DFT results

rubidium lanthanum oxide (RbLaO2) in R-3m, at 5 GPa
functional: PBEsol
remark: without LO-TO splitting
highest phonon wavenumber at q = 0 (without LO–TO splitting): 434 cm⁻¹

PtAg3 in Pmmm
functional: PET-MAD-S 1.6 (machine-learned potential)
remark: without LO-TO splitting
highest phonon wavenumber at q = 0 (without LO–TO splitting): 168 cm⁻¹

SSeZn2 in P-4m2, under biaxial strain of +3% in the (001) plane
functional: PBEsol
remark: without LO-TO splitting
highest phonon wavenumber at q = 0 (without LO–TO splitting): 277 cm⁻¹

scandium indium nitride (ScInN2) in P4/mmm
functional: PET-MAD-S 1.6 (machine-learned potential)
remark: without LO-TO splitting
highest phonon wavenumber at q = 0 (without LO–TO splitting): 518 cm⁻¹

Ti2Ga in P63/mmc, -1.5% biaxial strain in the (0001) plane
functional: PBEsol
calculated bandgap energy: 0.0 eV

RuSi3O8 in Immm
functional: PBEsol
remark: not the ground state
density: 5.081 g/cc
mean nearest-neighbor separation: 1.794 Å
cell length a: 5.611 Å
length of lattice vector b: 5.983 Å
lattice parameter c: 6.100 Å
mean interatomic distance between silicon and its 6 nearest neighbouring atoms: 1.803 Å

lanthanum digermanide in P6/mmm
functional: PBEsol
lowest zone-centre optic mode frequency (negative when imaginary): 26.10 cm⁻¹

wurtzite ZnS in P63mc, at 7.5 GPa
functional: r2SCAN
electron band mass: 0.21 mₑ
lab value: ZnS (P63mc) at ambient pressure: electron mass 0.28 m_e (experimental value quoted from Madelung's 1992 compilation)